DFT results

Within r2SCAN meta-GGA, Au3Ag2In (Pmmn) is found to have a volume of 18.0 Å³ per atom.
BeZnSnGeP₄ (#82) was studied in HSE06 hybrid DFT, where its volume equals 19.9 Å³ per atom.
Ge3O4 (Pbam) was studied in r²SCAN+rVV10, where its volume equals 12.7 Å³ per atom.
trigonal TiCuAl$_{3}$ (P3m1) was studied in r2SCAN meta-GGA, where its volume equals 16.4 Å³ per atom.
triclinic In$_{2}$Ga$_{7}$BN$_{10}$ (P1) was studied in GGA-PBEsol (remark: doubtful: it relaxed to a cell whose proportions differ from the given one's by over 8%), where its volume equals 11.4 Å³ per atom.
hexagonal Ir$_{5}$Co (P-62m) was studied in GGA-PBEsol (remark: not the ground state), where its volume equals 13.6 Å³ per atom.
Within r2SCAN meta-GGA, monoclinic CrPdPt$_{3}$ (Cm) is found to have a volume of 15.0 Å³ per atom.
Within PET-OMat-S (machine-learned potential), orthorhombic AuSnSb$_{2}$ (Cmmm) is found to have a volume of 26.7 Å³ per atom.
rhombohedral CuBiSeTe (R-3m) was studied in HSE06+D3, where its volume equals 26.8 Å³ per atom.
Within r2SCAN meta-GGA, cubic Nb$_{3}$Se (Pm-3n) is found to have a volume of 17.0 Å³ per atom.
Within GGA-PBEsol, orthorhombic Sc$_{2}$Te$_{3}$ (Fddd) is found to have a volume of 28.5 Å³ per atom. Experiment gives it a volume of 29.41 Å³/atom (298 K, diffraction).
Within PET-OMat-S (machine-learned potential), MnFe3Co (Imm2) is found to have a volume of 11.0 Å³ per atom.